Calculated properties

| Formula | Space group | Case | Theory | Remark | Result | experiment |
|---|---|---|---|---|---|---|
| LiAsTe2 | R-3m, #166 | - | HSE06+D3 | - | volume 23.4 Å³ per atom | - |
| Ir3Be2Si | P-3m1, #164 | - | phonons alone in r2SCAN, at 300 K | - | mean free path of electrons at 300 K in r2SCAN 54.9 nm | - |
| CaIrO3-type Al2O3 | Cmcm, #63 | - | r²SCAN | - | volume 8.2 Å³ per atom | Al2O3 (R-3c): volume 8.50 Å³/atom (diffraction) |
| Na2UO4 | Cmmm, #65 | - | r2SCAN+rVV10 | - | net moment 0.00 μB per atom | - |
| Ba2CaSi | P4/nmm, #129 | - | PBEsol with the coupling to phonons | - | Sommerfeld coefficient γ 7.00 mJ/(mol K²) | - |
| RbB2F7 | P-1, #2 | - | HSE | - | computed band gap 10.58 eV | - |
| NbBe12 | I4/mmm | - | r²SCAN | - | volume 8.7 Å³ per atom | - |
| HfMo2 | P63/mmc, #194 | - | r2SCAN, for the best-conducting or the mean polarisation | - | energy of the lowest plasmon for the best-conducting or the mean polarisation 22.55 eV | - |
| LiInGeS4 | Imma, #74 | - | DD-r2SCANH with spin-orbit coupling | - | computed band gap 1.11 eV | - |
| Sb2SiO5 | Cmc21 | - | r²SCAN | - | density-of-states mass of the electrons 0.51 mₑ; electron mass in the lightest direction 0.41 mₑ; electron mass in the heaviest direction 0.61 mₑ; electrons' distance to the next band at their edge 0.36 eV; density-of-states mass of the holes 5.19 mₑ; hole mass in the lightest direction 2.39 mₑ | - |
| K2PdH4F8 | P-1, #2 | - | r2SCAN+rVV10 | - | net moment 0.00 μB per atom | - |
| AgAuS | P21/m, #11 | - | r2SCAN+rVV10 | - | density 8.52 g/cm³; cohesive energy 3.40 eV/atom | AgAuS (petrovskaite): density 9.44 g/cm³ (X-ray density) |
| SbS2 | C2/m | - | r2SCAN+rVV10 | - | static permittivity 127.4 | - |
| LuIn3 | Pm-3m, #221 | - | anisotropic Eliashberg theory in PBEsol | - | superconducting temperature by anisotropic Eliashberg theory 0.4 K | superconducting temperature 0.2 K (AuCu3 type) |
| YB2C2 | P4/mbm, #127 | - | r2SCAN+rVV10 | - | volume 10.1 Å³ per atom | - |
| Pt2NiGe | P4/mmm | - | r²SCAN | - | largest atomic moment 0.58 μB; magnetisation 0.00 T; size of the spin polarisation at Fermi level 0.0 %; lead of parallel spins over the best other order -24 meV per magnetic atom | - |
| Cs2PbSe2 | Pm | - | r2SCAN with spin-orbit coupling | - | spin splitting at the valence edge in r2SCAN 17 meV; Rashba coefficient of the valence edge in r2SCAN 0.29 eV Å; share of the valence edge's spins on one axis in r2SCAN 96 %; spin splitting at the conduction edge in r2SCAN 88 meV; Rashba coefficient of the conduction edge in r2SCAN 1.07 eV Å | - |
| arsenopyrite-type FeAsTe | - | - | r²SCAN | - | largest atomic moment 0.93 μB; magnetisation 0.00 T; size of the spin polarisation at Fermi level 0.0 %; lead of parallel spins over the best other order -36 meV per magnetic atom | - |
| Cs6InPb8 | R-3, #148 | - | r2SCAN+rVV10 | - | highest plasma frequency 3.83 eV; ratio of the highest to the middle plasma frequency 8.0 | - |
| KMoAsO6 | P312 | - | HSE | - | computed band gap 2.88 eV | - |
| Cs2KBiCl6 | Fm-3m, #225 | - | the Bethe-Salpeter equation (on r2SCAN's bands) | - | total oscillator strength of the first bright exciton 1.83 per nm³; height of the lowest singlet exciton above the lowest triplet 831.8 meV; best-polarised oscillator strength of the first bright exciton 1.8 per nm³; binding energy of the lowest singlet exciton by the Bethe-Salpeter equation 1.270 eV; height of the first bright exciton above the lowest singlet 0.000 meV | - |
| Bi2Ge2S5 | P-3m1, #164 | - | HSE | - | computed band gap 1.00 eV | - |
| LiLaGeSe4 | P21, #4 | - | GGA-PBEsol | - | computed least direct gap 1.75 eV | - |
| KIO2F2 | P-421m | - | r²SCAN | - | highest vibration at Γ, without the longitudinal shift 840 cm⁻¹ | - |
| 1T-ZrSe2 | P-3m1, #164 | - | r2SCAN+D4 | - | holes' least distance to the next band, among the states near their edge 0.00 eV; hole mass in the lightest direction 0.30 mₑ; hole mass in the heaviest direction 0.98 mₑ; holes' distance to the next band at their edge 0.22 eV; mean electron mass within the layers 0.44 mₑ | - |
| Li2PdGa | F-43m, #216 | - | r2SCAN, from the optical spectrum | - | plasma energy of the free electrons 7.59 eV | - |
| LaIr2Sn2 | I4/mmm, #139 | - | phonons alone in PBEsol, at 300 K | - | mean free path of electrons at 300 K 6.9 nm | - |
| AcBiOS2 | C2/m | - | rev-vdW-DF2 | - | density 7.10 g/cm³; energy above competing phases -7 meV/atom | - |
| Li4FeSb2 | Pma2 | - | r²SCAN | - | computed band gap 0.68 eV | - |
| HgGa2Te2Br4 | P2/m, #10 | - | r2SCAN+rVV10 | - | net moment 0.00 μB per atom | - |
| CaPb2Br6 | P-62m | - | r2SCAN, of the electrons alone | - | birefringence 0.101; refractive index 2.367 | - |
| CaNi2Si2 | I4/mmm | wavelength: 633, thickness: 10 | PBEsol, for the best-conducting or the mean polarisation | above a zero of ε1 at 2.56 eV that is too damped to count | energy of the lowest plasmon for the best-conducting or the mean polarisation 16.26 eV | - |